Calculated properties

- ordered W0.5Mo0.5 (Cmme), under an applied pressure of 3 GPa: EAM (force field) (remark: without LO-TO splitting) highest-frequency Γ mode without LO–TO splitting 275 1/cm
- ZrSi4C5 (R3m), at the lattice parameters of GeSi4C5: DFT (PBE) (remark: without LO-TO splitting) highest-frequency Γ mode without LO–TO splitting 974 1/cm
- AlN (aluminum nitride) (F-43m), +2.25% equibiaxial strain in (111), other strain components zero: DFT (PBEsol) (remark: without LO-TO splitting) highest-frequency Γ mode without LO–TO splitting 623 1/cm [experiment: AlN (F-43m): highest zone-centre phonon 646 cm⁻¹ (film, infrared spectroscopic ellipsometry)]
- CdHg7S6Te2 (P3m1): PET-OMat-S (machine-learned potential) (remark: without LO-TO splitting) highest-frequency Γ mode without LO–TO splitting 265 1/cm
- ordered W0.5Mo0.5O3 (P4mm), under an applied pressure of 9 GPa: DFT (PBEsol) (remark: without LO-TO splitting) highest-frequency Γ mode without LO–TO splitting 1069 1/cm
- HfZr3O8 (P-42m): DFT (PBEsol) (remark: without LO-TO splitting) highest-frequency Γ mode without LO–TO splitting 707 1/cm
- half-Heusler HfPtGe (F-43m): DFT (PBE) (remark: without LO-TO splitting) highest-frequency Γ mode without LO–TO splitting 177 1/cm
- anti-Ruddlesden-Popper Sr4P2O (I4/mmm): DFT (r2SCAN) (remark: without LO-TO splitting) highest-frequency Γ mode without LO–TO splitting 385 1/cm
- YLuSi2O7 (C2), under an applied pressure of 3 GPa: DFT (PBEsol) (remark: without LO-TO splitting) highest-frequency Γ mode without LO–TO splitting 1085 1/cm
- hexagonal tungsten carbide, at the lattice parameters of WN: PET-OMat-S (machine-learned potential) (remark: without LO-TO splitting) highest-frequency Γ mode without LO–TO splitting 611 1/cm
- wurtzite gallium nitride: DFT (PBE) (remark: without LO-TO splitting) highest-frequency Γ mode without LO–TO splitting 653 1/cm [experiment: highest zone-centre phonon 692 cm⁻¹ (300 K, inelastic x-ray scattering)]
- cubic perovskite PbSnO3 (Pm-3m), at 9 GPa: DFT (r2SCAN) (remark: without LO-TO splitting) highest-frequency Γ mode without LO–TO splitting 761 1/cm
- LiScCoH5 (P4/nmm): DFT (PBE) (remark: without LO-TO splitting) highest-frequency Γ mode without LO–TO splitting 1816 1/cm
- Fe2CoPdNi4 (Pmmm): SevenNet-0 (machine-learned potential) (remark: without LO-TO splitting) highest-frequency Γ mode without LO–TO splitting 253 1/cm
- CeMg (Pm-3m): PET-OMat-S (machine-learned potential) (remark: without LO-TO splitting) highest-frequency Γ mode without LO–TO splitting 217 1/cm
- TaHfN (P4/nmm): PET-OMAD-S (machine-learned potential) (remark: without LO-TO splitting) highest-frequency Γ mode without LO–TO splitting 494 1/cm
- HgBr2 (P42/nmc), -3% biaxial strain in the (001) plane, other dimensions held: PET-MAD-S 1.6+D3(BJ) (machine-learned potential) (remark: without LO-TO splitting) highest-frequency Γ mode without LO–TO splitting 176 1/cm
- ordered Sc0.5Al0.5N (P-3m1), (0001) biaxial strain, ε = +1.5%: DFT (PBEsol) (remark: without LO-TO splitting) highest-frequency Γ mode without LO–TO splitting 725 1/cm
- LiBiHf2O6 (C2/m): MACE-MPA-0+D3(BJ) (machine-learned potential) (remark: without LO-TO splitting) highest-frequency Γ mode without LO–TO splitting 703 1/cm
- SrHfO3 (strontium hafnate) (P4/mbm), (110) biaxial strain, ε = -1.5%: PET-OMAD-S (machine-learned potential) (remark: without LO-TO splitting) highest-frequency Γ mode without LO–TO splitting 796 1/cm
- rock-salt TaC (Fm-3m): SCAN (remark: without LO-TO splitting) highest-frequency Γ mode without LO–TO splitting 531 1/cm
- ZrZn3 (Pm-3m): DFT (PBEsol) (remark: without LO-TO splitting) highest-frequency Γ mode without LO–TO splitting 224 1/cm
- LiInNCl (R3m): PET-OMat-S+D3(BJ) (machine-learned potential) (remark: without LO-TO splitting) highest-frequency Γ mode without LO–TO splitting 472 1/cm
- GaBNP (P3m1): DFT (PBE) (remark: without LO-TO splitting) highest-frequency Γ mode without LO–TO splitting 859 1/cm
- VMoGe2Si2 (F222): PET-OMat-S (machine-learned potential) (remark: without LO-TO splitting) highest-frequency Γ mode without LO–TO splitting 393 1/cm
- PaC (Fm-3m): SevenNet-l3i5 (machine-learned potential) (remark: without LO-TO splitting) highest-frequency Γ mode without LO–TO splitting 244 1/cm
- 3R-tungsten disulfide (R3m), (10-10) biaxial strain, ε = -1%: GFN1-xTB (tight binding) (remark: without LO-TO splitting) highest-frequency Γ mode without LO–TO splitting 448 1/cm [experiment: WS2 (P63/mmc): highest zone-centre phonon 438 cm⁻¹ (at 300 K, by infrared reflectance, on a pressed pellet)]
- Al2CTe (R3m), +3% shear, axes [1-100] and [0001]: PET-OMat-S (machine-learned potential) (remark: without LO-TO splitting) highest-frequency Γ mode without LO–TO splitting 676 1/cm
- MgS (F-43m): DFT (PBEsol) (remark: without LO-TO splitting) highest-frequency Γ mode without LO–TO splitting 334 1/cm [experiment: MgS (Fm-3m): highest zone-centre phonon 240 cm⁻¹ (infrared spectroscopy)]
- Ni3Zn3Sn2 (Pmm2): MACE-MPA-0 (machine-learned potential) (remark: without LO-TO splitting) highest-frequency Γ mode without LO–TO splitting 199 1/cm
- ordered Si0.5Sn0.5 (Fmmm): PET-MAD-S 1.6 (machine-learned potential) (remark: without LO-TO splitting) highest-frequency Γ mode without LO–TO splitting 438 1/cm
- Mo3S4Se2, 2D slab, strained -0.5% along both in-plane axes: DFT (LDA) (remark: without LO-TO splitting) highest-frequency Γ mode without LO–TO splitting 460 1/cm